GGA-PBEsol run on rhombohedral SnGe₃Se₃Te (R3m) finished: calculated largest energy gap near the Fermi level = 0.269 eV, calculated ε(lowest unoccupied) − ε(highest occupied) = 0.269 eV
DD-RSH-CAM run on tetragonal Zr₂TiNi₄Sb₄ (I4̄2m), neutral titanium antisite on the zirconium site, 33-atom simulation cell finished: calculated largest energy gap near the Fermi level = 0.390 eV, calculated ε(lowest unoccupied) − ε(highest occupied) = 0.390 eV
GW (G₀W₀@r²SCAN) run on S (P32), Li substituting for S (site 2 of 2), 1 in 27 finished: calculated largest energy gap near the Fermi level = 1.323 eV, calculated ε(lowest unoccupied) − ε(highest occupied) = 1.167 eV [experiment: undoped S (Fddd): band gap 2.65 eV (direct)]
DSH run on trigonal WMoAs₂Br₂ (P3m1) finished: calculated largest energy gap near the Fermi level = 0.936 eV, calculated ε(lowest unoccupied) − ε(highest occupied) = 0.936 eV
DSH run on monoclinic K₂MoO₂S₂ (C2/c) finished: calculated largest energy gap near the Fermi level = 4.178 eV, calculated ε(lowest unoccupied) − ε(highest occupied) = 4.178 eV
DD-RSH-CAM run on Tl2HgGeBr6 (R3) finished: calculated largest energy gap near the Fermi level = 1.548 eV, calculated ε(lowest unoccupied) − ε(highest occupied) = 1.548 eV
HSE06 run on Ga4P2AsSb (P-4m2), neutral As-on-P antisite, 32-atom cell finished: calculated largest energy gap near the Fermi level = 1.249 eV, calculated ε(lowest unoccupied) − ε(highest occupied) = 1.249 eV
HSE12s run on orthorhombic Ga2Se3 (Imm2), Al substituting for Ga, 1 in 18 finished: calculated largest energy gap near the Fermi level = 1.703 eV, calculated ε(lowest unoccupied) − ε(highest occupied) = 1.703 eV [experiment: undoped Ga2Se3 (phase not stated): band gap 1.9 eV]
BLYP run on powellite (CaMoO₄) finished: calculated largest energy gap near the Fermi level = 3.594 eV, calculated ε(lowest unoccupied) − ε(highest occupied) = 3.594 eV [experiment: band gap 3.87 eV (powder, optical band gap)]
HSE06 run on orthorhombic Mg₃VO₄ (Cmmm) finished: calculated largest energy gap near the Fermi level = 3.201 eV, calculated ε(lowest unoccupied) − ε(highest occupied) = 3.201 eV, largest local magnetic moment (spin contribution) = 2.357 μ_B
r²SCAN+rVV10 run on PdTaF₆, oxygen substitutional on fluorine (site 1 of 2) in a sheet, sublattice concentration 1/24 finished: calculated largest energy gap near the Fermi level = 1.616 eV, calculated ε(lowest unoccupied) − ε(highest occupied) = 0.000 eV
HSE06 run on monoclinic Ga₃Al₃P₅Sb (Cm) finished: calculated largest energy gap near the Fermi level = 1.380 eV, calculated ε(lowest unoccupied) − ε(highest occupied) = 1.380 eV